Task: estimate the PBEsol result for OTe₃Zn₄ (No. 215) (-1.5% (001) biaxial strain) (remark: doubtful).
Answer: density of states within about 0.2 eV of the Fermi level 0.209 states/eV per atom

Q: What does rSCAN give for ordered In₀.₅Al₀.₅P₀.₇₅As₀.₂₅ (No. 160) (remark: doubtful: it includes the strain energy of another functional's geometry)?
A: The energy of formation is -0.51 eV per atom.

Q: What does HSE06 give for YTiS (P4/nmm)?
A: The energy of formation is -1.40 eV per atom.

Q: What does r2SCAN+D3(BJ) give for Sc2O3 (P63/mmc) (on the lattice of In2O3)?
A: The theoretical smallest direct gap is 3.570 eV.
When unstrained Sc2O3 (cubic, Ia-3) is measured, the band gap is 6.0 eV.

Task: estimate the SevenNet-0 (machine-learned potential) result for cubic perovskite FeO₃Sr (No. 221) (+3% (110) biaxial strain).
Answer: energy relative to the unstrained cell 12.18 meV/atom and mean in-plane stress, positive in tension 5.308 GPa

Task: estimate the PBEsol result for GaTi₂Zn (No. 139).
Answer: bulk modulus 127 GPa

Task: estimate the r2SCAN result for In₃LiSb₂Te₂ (No. 115).
Answer: volume 34.3 Å³ per atom

Task: estimate the HSE06 result for CaLa3 (P-6m2) (remark: doubtful: it includes the strain energy of another functional's geometry).
Answer: energy of formation 0.04 eV per atom

Q: What does PET-OMat-S (machine-learned potential) give for Cd2GaPN4 (Pmn21) (on the lattice of Cd2InPN4) (remark: without LO-TO splitting)?
A: The top optical phonon is 804 cm⁻¹.

Task: estimate the HSE06+D3(BJ) result for Ga₃Se₂Te (No. 8) (+1% (001) biaxial strain).
Answer: theoretical band gap 1.35 eV

Q: What does r2SCAN give for Cu₂GeSeTe₂ (No. 8)?
A: The volume is 25.0 Å³ per atom.

Task: estimate the PBEsol result for CaIrN (No. 131).
Answer: energy of formation -0.68 eV per atom

Task: estimate the PBEsol+SOC result for CuHg₃Ti₄ (No. 139).
Answer: density of states within about 0.4 eV of the Fermi level 1.094 states/eV per atom, largest spin moment on one atom 0.517 μB and largest orbital moment on one atom, in size 0.007 μB

Q: What does rVV10 give for HfMoSe₂Te₂ (No. 187)?
A: The density is 7.405 g/cm³, the mean distance to the nearest neighbour is 2.755 Å, the lattice constant a is 3.596 Å, the lattice constant c is 13.77 Å and the mean distance from the Hf site to its 6 nearest neighbours is 2.881 Å.

Task: estimate the r2SCAN result for Ga3SnCN3 (Pm) (remark: doubtful).
Answer: mean electronic relative permittivity 6.514

Q: What does r2SCAN give for inverse perovskite Ba3PbO (Pm-3m)?
A: The volume is 33.0 Å³ per atom.
As measured, it has a volume of 32.54 Å³/atom (diffraction).